compound; space group; case; measured; theory; remark; result
TaRu7; Fm-3m; -; -; PET-MAD-S 1.6 (machine-learned potential); -; volume 14 Å3/atom
HfZrSn2S8; C2/m; ε_biax = +2.4% in the (001) plane, all other strains zero; -; r²SCAN; -; computed energy band gap 0.6 eV
IrNiSi; P4/nmm; -; -; GGA-PBEsol; -; DOS within ~0.2 eV of EF 0.780 states/eV per atom
MoAg4; I4/m; lattice parameters set to MoPd4 values; -; DFT-LDA; -; DOS within ~0.2 eV of EF 1.131 states/eV per atom
Ag2Zn3Ga3; R32; -; -; PET-OMat-S (machine-learned potential); -; bulk modulus B 67 GPa
tetradymite-type Bi2Te2Se; -; uniaxial strain ∥ [11-20]: +4.5%; -; PET-MAD-S 1.6+D3(BJ) (machine-learned potential); -; "E_strained − E_unstrained 8.200 meV atom⁻¹; uniaxial stress (tension positive) 1.740 GPa"
Ga4TeSe3; P63mc; -; -; DFT-LDA; -; volume 25 Å3/atom
MoWO6; P4mm; (001) biaxial strain, ε = -2%; -; r²SCAN; -; "lattice constant a 5.191 Å; density ρ 5.618 g/cm^3; mean nearest-neighbour distance 1.795 Å; maximum distance from Mo to its first-shell neighbors 1.869 Å"
Ca2MnZnO2SeS; P3m1; -; -; r²SCAN; -; volume 18 Å3/atom
SbSe2; P63/mmc; -; -; HSE06+D3(BJ); doubtful: it includes the strain energy of another functional's geometry; relative total energy (C2/m phase taken as zero) 288.5 meV atom⁻¹
PtCu3Al4; Im-3m; -; -; GGA-PBEsol; -; ΔEf -0.4 eV atom⁻¹
AlGaSSe2; Imm2; -; -; HSE; -; energy difference ΔE with respect to the Pmm2 ordered configuration 0.169 meV atom⁻¹
bcc Y; Im-3m; under 2 GPa pressure; Y (P63/mmc) at ambient pressure: volume = 33.79 Å³/atom (diffraction); rVV10; -; volume 31 Å3/atom
Ta2MnPd9; I4/mmm; uniaxial strain ∥ [100]: +1.2%; -; HSE; not the ground state; volume 15 Å3/atom
C8H12Cl4N4O2V2; P-1; under 2 GPa pressure; C8H12Cl4N4O2V2 (P-1): a = 7.024, b = 8.139, c = 8.712 Å (single crystal, 120 K, single-crystal X-ray diffraction, on the paper's own axes); r2SCAN+D3(BJ); -; "lattice constant a 6.338 Å; length of lattice vector b 7.338 Å; c-axis lattice parameter 8.377 Å; density ρ 2.013 g/cm^3; mean nearest-neighbour distance 1.324 Å; min. Cl–1NN distance 2.331 Å"
IrNiCu3Al5; Cm; -; -; MS-PBEl; -; DOS within ~0.2 eV of EF 0.306 states/eV per atom
TiZrCN; P4/mmm; -; TiZrCN (alloy, Fm-3m): Young's modulus = 430 GPa (sound velocity); GGA-PBEsol; -; "DOS within ~0.2 eV of EF 0.297 states/eV per atom; average band velocity magnitude at EF 6.652 10⁵ m/s; Voigt–Reuss–Hill shear modulus 189.5 GPa; isotropic Young's modulus in the Voigt–Reuss–Hill (VRH) scheme 458.6 GPa; elastic constant C11 527.2 GPa; elastic constant C12 181.0 GPa"
Ti4InSn; P-6m2; -; -; LAK; -; ΔEf -0.2 eV atom⁻¹
Au2InGa4; C2/m; -; -; GGA-PBEsol; -; ⟨dNN⟩ (Au site, 10-fold coordination) 2.899 Å
MgCdZn2S4; I-42m; -; -; TASK; -; me* 0.27 m_e
C7H10O5; P21; under 0.5 GPa pressure; -; mTASK; -; computed energy band gap 6.2 eV
p-chloranil (C6Cl4O2); -; ε_biax = +1.5% in the (001) plane, all other strains zero; -; GW (G0W0 from r2SCAN); -; computed Eg (direct) 4.337 eV
CaAsS3; R-3; -; -; r2SCAN+D3(BJ); -; ΔEf -1.1 eV atom⁻¹
PtAsS; P213; -; -; LAK; -; DOS within ~0.4 eV of EF 0.455 states/eV per atom